Calculated properties

Formula	Symmetry	Case	Theory	Remark	Result	measured
Sr$_{3}$CoC$_{3}$N$_{3}$	P6$_{3}$/m	-	hybrid DFT (HSE06)	-	calculated E$_{g}$ (direct) 2.057 eV	-
Ag$_{3}$BiSe$_{4}$	I-42m	magnesium at the silver position (Mg$_{\mathrm{Ag}}$) (site 1 of 2), 1 out of 12	HSE12s	-	density of states within about 0.4 eV of the Fermi energy 0.202 states/eV per atom	-
RuIrNi2Al4	R-3m	(11-20) surface, 6.2 Å film	DFT (r2SCAN)	-	calculated VBM–CBM gap 0.0 eV	-
CdZn$_{5}$S$_{5}$Se	R3	neutral copper interstitial (Cu$_{\mathrm{i}}$), 24-atom host supercell, chemical potentials taken from the elemental phases	r²SCAN-L	doubtful: it includes the strain energy of another functional's geometry	ΔE$_{f}$ 2.8 eV	-
PbSbO$_{2}$I	P2$_{1}$/m	(010)-oriented surface, 10.6 Å thick film	DFT (r2SCAN)	doubtful: it includes the strain energy of another functional's geometry	specific surface energy 0.3 J/m²	-
SrSn4	Cmcm	(110) surface, 4.6 Å film	hybrid DFT (HSE06)	-	calculated VBM–CBM gap 0.0 eV	bulk SrSn4 (Cmcm): band gap = 0 eV (a metal, no gap)
K$_{2}$NiF$_{6}$	Fm-3m	-	DFT (r2SCAN)	-	mean atomic volume 14 Å^3/atom	-
cubic Laves phase GdNi$_{2}$	-	-	HSE03	-	largest on-site spin moment 7.386 μB	-
ZnCd$_{3}$Hg$_{2}$S$_{6}$	P1	-	vdW-DF3-opt1	-	calculated VBM–CBM gap 0.5 eV	-
ZrTe$_{5}$	Cmcm	-	r²SCAN+D3(BJ)	-	lattice parameter along the a axis 4.021 Å; b-axis length 14.76 Å; lattice parameter c 13.65 Å	a = 3.96, b = 14.5, c = 13.78 Å (powder X-ray diffraction, on the paper's own axes)
Hf$_{3}$N$_{4}$	C2/m	(001)-oriented surface, 16.2 Å thick film	r²SCAN+rVV10	-	specific surface energy 1.7 J/m²	-
Ba$_{6}$IrO$_{2}$	C2/m	strontium at the barium position (Sr$_{\mathrm{Ba}}$) (next to 3 O), 1 out of 18	r²SCAN+SOC	-	density of states within about 0.4 eV of the Fermi energy 0.654 states/eV per atom	-
MnFeCo$_{3}$Ni$_{3}$	Pmmm	copper at the manganese position (Cu$_{\mathrm{Mn}}$), 1 out of 4	DFT-PBEsol	doubtful: it relaxed to a cell whose proportions differ from the given one's by over 8%	density of states within about 0.4 eV of the Fermi energy 1.212 states/eV per atom; DOS spin polarization near E$_{F}$ -18.95 %; total magnetic moment per cell 41.62 μB; largest on-site spin moment 2.691 μB	-
Ru2NiCuAl2	P4mm	neutral Ru vacancy (next to 8 Al, 1 Ni and 5 Ru), 24-atom cell	DFT (LDA)	-	density of states within about 0.4 eV of the Fermi energy 0.857 states/eV per atom	-
Au$_{4}$Ag$_{3}$Sn$_{2}$	C2/m	(100)-oriented surface, 17.5 Å thick film	DFT-PBEsol	-	vacuum work function 4.4 eV	-
Sb2Se2S	C2/m	-	rev-vdW-DF2	-	Hill shear modulus 23.92 GPa; Hill Young's modulus E$_{H}$ 59.38 GPa; isotropic Poisson ratio (VRH) 0.241	-
HgZn$_{2}$SSe$_{2}$	Cm	antimony at the selenium position (Sb$_{\mathrm{Se}}$) (next to 2 Hg and 2 Zn), 1 out of 12	HSEsol	doubtful: a missing or small moment may come from starting with too little spin, or none	calculated max. energy gap near E$_{F}$ 0.613 eV; total magnetic moment per cell 0.000 μB; largest on-site spin moment 0.000 μB	-
Pt$_{2}$ZnSi$_{2}$	C2/m	(110)-oriented surface, 4.1 Å thick film	optB88-vdW	doubtful: it includes the strain energy of another functional's geometry	specific surface energy 1.5 J/m²	-
W$_{6}$PdIr	Pm-3	-	DFT-PBEsol	-	density of states within about 0.4 eV of the Fermi energy 0.966 states/eV per atom; Hill shear modulus 98.44 GPa; Hill Young's modulus E$_{H}$ 267.6 GPa; frequency of the highest optical mode at Γ in the computed cell 250.5 1/cm; mixing energy relative to W$_{3}$Ir and W$_{3}$Pd in the Pm-3n structure 5.818 meV/atom; isotropic Poisson ratio (VRH) 0.359	-
Ta$_{2}$TiPt$_{2}$Se$_{10}$	Cm	-	v2-sregTM	-	density of states within about 0.4 eV of the Fermi energy 0.337 states/eV per atom	-
K$_{3}$ReC$_{4}$N$_{4}$O$_{2}$	P-1	neutral oxygen monovacancy (V$_{\mathrm{O}}$), calculated in a cell of 28 atoms	DFT (r2SCAN)	doubtful: the result may have an error that comes from the set-up or the analysis	largest on-site spin moment 0.451 μB	-
RbK2TlCl4	P2/m	Se substituting for Cl (next to 3 K, 1 Rb and 2 Tl), 1 in 16	DFT-PBEsol	-	energy of substitution 3.0 eV	-
Ca$_{4}$Mg	P-42$_{1}$c	(110)-oriented surface, 19.9 Å thick film	vdW-DF2	-	calculated VBM–CBM gap 0.0 eV	-
Sr$_{2}$TaO$_{4}$	I4/mmm	neutral interstitial tantalum (Ta$_{\mathrm{i}}$), calculated in a cell of 35 atoms	hybrid DFT (HSE06)	doubtful: the average over energy may be far from the value at the Fermi level itself, and can even change the other way	density of states within about 0.4 eV of the Fermi energy 0.069 states/eV per atom	-
MnPt$_{4}$Zn$_{3}$	Pmmm	-	hybrid DFT (HSE06)	-	net spin moment 0.6 Bohr magnetons per atom	-
trigonal silver fulminate (AgNCO)	R-3	-	hybrid DFT (HSE06)	-	formation energy from the elements 0.4 eV atom⁻¹	-
hexagonal WC	P-6m2	Ti substituting for W, 1 in 18	DFT (LDA)	doubtful: it includes the strain energy of another functional's geometry	energy of substitution 0.2 eV	-
cubic ReO$_{3}$	-	-	DFT (r2SCAN)	-	density of states within about 0.4 eV of the Fermi energy 0.211 states/eV per atom	-
α-V$_{2}$O$_{5}$	Pmmn	phosphorus at the oxygen position (P$_{\mathrm{O}}$) (2-fold site), doped with 10% phosphorus	DD-PBE0	-	total magnetic moment per cell 1 μB; largest on-site spin moment 0.434 μB	-
CaMg$_{11}$Pd	P-1	neutral helium interstitial (He$_{\mathrm{i}}$), calculated in a cell of 26 atoms	hybrid DFT (HSE06)	-	density of states within about 0.4 eV of the Fermi energy 0.402 states/eV per atom	-
Lu$_{5}$ScHf$_{2}$N$_{8}$	Immm	-	DFT (r2SCAN)	-	density of states within about 0.4 eV of the Fermi energy 0.146 states/eV per atom; mixing energy relative to Sc$_{3}$HfN$_{4}$ and Lu$_{3}$HfN$_{4}$ in the Cmmm structure 15.73 meV/atom	-
Cs$_{3}$Ag$_{3}$P$_{2}$	R-3m	neutral phosphorus monovacancy (V$_{\mathrm{P}}$), calculated in a cell of 32 atoms	DFT (LDA)	-	calculated max. energy gap near E$_{F}$ 1.165 eV; calculated highest occupied to lowest unoccupied eigenvalue gap 0.000 eV	-